At the TM level, a (100)-oriented CsNa2S4Ta surface (I-42m) (10.8 Å thick) shows an ionization potential of 5.80 eV.
At the HISS level, a (100)-oriented S3Sr surface (Aea2) (10.1 Å thick) shows a calculated band gap of 2.58 eV.
According to r2SCAN+SOC, a (001)-oriented TiNiSi-type GePtTi surface (15.0 Å thick) has a density of states within about 0.2 eV of the Fermi level of 0.488 states/eV per atom.
At the r2SCANh level, As4Ga3In3N2 (Cm) (remark: doubtful) shows a calculated gap between filled and empty levels of 0.185 eV.
At the DFT (r2SCAN) level, the neutral point defect Va(S) (site 2 of 2) in Cd6S2SeTe3 (P3m1) (36-atom simulation cell, with respect to the elemental phases) shows a defect formation energy of 3.04 eV.
According to DFT (r2SCAN), Al3Mn4 (I4/mmm) has an elastic constant C33 of 253.5 GPa, an elastic constant C44 of 198.3 GPa, a Poisson's ratio (Hill average) of 0.232, a longitudinal speed of sound in a polycrystal of 7.749 km/s, a transverse speed of sound in a polycrystal of 4.577 km/s and an elastic Debye temperature of 663.9 K.
At the DFT-LDA level, the neutral point defect Va(As) in As2MgNi4 (P42/mnm) (28-atom simulation cell, with respect to the elemental phases) (remark: doubtful: it includes the strain energy of another functional's geometry) shows a defect formation energy of 2.06 eV.
According to hybrid DFT (HSE06), Ca2O4Pb (Fmmm) has a calculated band gap of 2.84 eV. In experiments on Ca2O4Pb (Pbam), the optical gap is 2.94 eV (from a Tauc plot, at an unstated temperature, by diffuse reflectance, on a powder).
At the DFT (r2SCAN) level, Mg2SSe (P-4m2) shows a volume of 24.3 Å³ per atom.
According to DFT (r2SCAN), Mn7Nb6 (R-3m) has a lowest optical phonon at the zone centre (negative if imaginary) of 70.62 cm⁻¹.
At the hybrid DFT (HSE06) level, a (10-10)-oriented Cl2INa surface (P63/mmc) (15.2 Å thick) shows an electron affinity of 4.29 eV.
According to PET-OMat-S (machine-learned potential), Al4Co4Rh2Ru2TaTi3 (Fmm2) has a shear modulus (Hill average) of 81.02 GPa, a Young's modulus (Hill average) of 213.1 GPa, a highest zone-centre vibration of the computed cell of 362.6 cm⁻¹, an energy of mixing from Ti2RuRhCo2Al2 and Ta2RuRhCo2Al2 in the P-4m2 structure of 0.542 meV/atom, a Poisson's ratio (Hill average) of 0.315 and a longitudinal speed of sound in a polycrystal of 6.029 km/s.
At the HSE03+SOC level, a (100)-oriented BiNi surface (Cmcm) (5.5 Å thick) (remark: doubtful: it includes the strain energy of another functional's geometry) shows a surface energy of 0.64 J/m².
At the DFT (r2SCAN) level, the neutral point defect Va(Si) (next to 6 Au and 3 Y) in AuSiY (P31m) (27-atom simulation cell) shows a mean outward shift of the defect site's first shell of neighbours of -0.072 Å and a largest shift of a host atom of 0.283 Å.
At the DFT (PBEsol) level, a (10-10)-oriented slab of AgCl6Rb2Rh (~12 Å thick, indexed on the ordered crystal's axes, outermost Rb replaced by Cs) shows a mean distance to the nearest neighbour of 2.574 Å, a height between the outermost atoms of 9.782 Å and a distance from a replaced site to the nearest atom of the rest of the film of 3.366 Å.
According to DFT-LDA, AgScZn2 (F-43m) (remark: doubtful: it includes the strain energy of another functional's geometry) has an energy of formation of -0.29 eV per atom.
According to EAM (force field), Au2Pd3Pt (P4/mmm) has a lowest optical phonon at the zone centre (negative if imaginary) of 49.54 cm⁻¹.
At the hybrid DFT (HSE06) level, the neutral point defect Va(W) in MoSe8TaW2 (P-6m2) (36-atom simulation cell, with respect to the elemental phases) (remark: doubtful: it includes the strain energy of another functional's geometry) shows a defect formation energy of 5.82 eV.
According to rVV10, FeIr2Mg (Fm-3m) (remark: without LO-TO splitting) has a top optical phonon of 336 cm⁻¹.
At the DFT-LDA level, a (100)-oriented AsBe2PSr surface (I4mm) (7.4 Å thick) (remark: doubtful: the cells may differ in a second way, such as a distortion that only some of them made, so their differences needn't come from the stated change) shows a calculated band gap of 0.74 eV.
According to DFT (PBEsol), the neutral point defect Tl(i) in F6ThTl2 (P-62m) (27-atom simulation cell) (remark: doubtful: the k-mesh, or the interpolation on it, may be too coarse) has a net spin moment of the cell of 0.182 μB and a largest spin moment on one atom of 0.021 μB.
According to DSH, Sn substituting for Nb in NbPO5 (P4/nmm) (1 in 4) (remark: doubtful) has a calculated widest gap near the Fermi level of 3.548 eV.
At the DFT (r2SCAN) level, C substituting for O in akimotoite (MgSiO3) (R-3) (1 in 42) (remark: doubtful: the cell isn't fully relaxed) shows a substitution energy of 9.31 eV.
According to rSCAN, an isolated sheet of AsClSe (P3m1) (3-layer stack) (remark: doubtful) has a work function of 4.07 eV.